Compound & Space group & System & Method & Result & lab value \\
\hline
SnHfS3Se & - & freestanding sheet & SevenNet-0 (machine-learned potential) & energy of formation -0.96 eV/atom & - \\
Sc2O3 & R-3c, #167 & at 10 GPa & mBJ & theoretical smallest direct gap 5.617 eV & Sc2O3 (bixbyite, Ia-3) at ambient pressure: band gap 6.3 eV \\
rhombohedral perovskite AlBiO3 & - & +2% biaxial strain in the (0001) plane & MACE-MPA-0 (machine-learned potential) & energy relative to the unstrained cell 10.08 meV/atom; mean in-plane stress, positive in tension 6.677 GPa & - \\
Zn2Ti & P6_3/mmc, #194 & - & PBE & volume 15.2 Å³/atom & volume 15.19 Å³/atom (diffraction) \\